Computed values

* lanthanum cobalt aluminum germanide LaCoAl4Ge2 in R-3m: SevenNet-l3i5 (machine-learned potential) volume 19.9 Å³ per atom
* Sr-Rh-Sn compound SrRh2Sn2 in Fmmm: optPBE-vdW density of states within about 0.4 eV of the Fermi level 0.512 states/eV per atom
* strontium gold zinc silicide Sr2Au2Zn3Si3 in C2: optPBE-vdW (remark: doubtful: the cell and its end members may not have kept one structure) energy of mixing from SrAuZn3 and SrAuSi3 in the I4mm structure 24.93 meV/atom
* Mo-Mn-Al compound MoMn2Al in Fm-3m: LAK (remark: doubtful) net moment 1.34 μB per atom
* Sr-Pt-Cu-Zn compound SrPtCuZn in R3m, +2.4% [1-100] uniaxial strain, lateral dimensions fixed: PET-OMat-S (machine-learned potential) (remark: without LO-TO splitting) top optical phonon 202 cm⁻¹
* AlIn2LuS2Se4 in P1: EV93 calculated band gap 1.27 eV
* BaCa2I2Br4 in C2: PET-MAD-S 1.6 (machine-learned potential) volume 39.4 Å³ per atom
* AgBC4P3N in R3m: PET-OMAD-S (machine-learned potential) energy of formation 0.91 eV per atom
* SrZrN2 in R-3m: HSE03 calculated band gap 0.98 eV
* Hg5S4Te in R3m: DFT-PBEsol lowest optical phonon at the zone centre (negative if imaginary) 13.66 cm⁻¹
* Nb-Pt compound NbPt2 in Fd-3m: SG4 bulk modulus 272 GPa
* Cu-Ni-In compound CuNiIn3 in P3m1: TM density of states within about 0.2 eV of the Fermi level 0.207 states/eV per atom
* Nb-W-Al compound NbWAl in Imma: DFT (LDA) calculated band gap 0.00 eV
* V-Pd compound VPd2 in Cmcm: MACE-MPA-0 (machine-learned potential) bulk modulus 157 GPa
* Cu4GeHg2S8Si in Pm, +1% [100] uniaxial strain, lateral dimensions fixed: DFT-HSE06 (remark: without LO-TO splitting) top optical phonon 511 cm⁻¹
* HfMoGe in Pnma, +1.5% biaxial strain in the (100) plane: DFT-r2SCAN volume 17.4 Å³ per atom
* AgHgLiS4Si in I-4: DFT-PBEsol lowest optical phonon at the zone centre (negative if imaginary) 35.06 cm⁻¹, mean electronic relative permittivity 6.665, long-wavelength refractive index (mean over directions) 2.582
* Zr-Ru-Zn compound Zr2RuZn in P4/mmm: optB86b-vdW energy of formation -0.44 eV per atom
* GeSi3V2W2 in Pm: DFT (LDA) (remark: doubtful: it includes the strain energy of another functional's geometry) energy of formation -0.17 eV per atom
* AsGeRu2Sr in I4mm, biaxially strained by +1% in the (001) plane: DFT-r2SCAN density of states within about 0.2 eV of the Fermi level 0.475 states/eV per atom, energy relative to the unstrained cell 2.695 meV/atom, mean in-plane stress, positive in tension 2.236 GPa
* MgCdTe2 in I-42d: r2SCAN+D3(BJ)-ATM volume 34.0 Å³ per atom
* hexagonal B2Ta: GAM volume 8.8 Å³ per atom [experiment: volume 8.98 Å³/atom (diffraction)]
* AlAsIn3P3 in Cm: MACE-MPA-0 (machine-learned potential) lowest optical phonon at the zone centre (negative if imaginary) 56.77 cm⁻¹
* Ag-Pt compound AgPt5 in P4/mmm, lattice parameters set to AgAl5 values: DFT-HSE06 density of states within about 0.2 eV of the Fermi level 0.744 states/eV per atom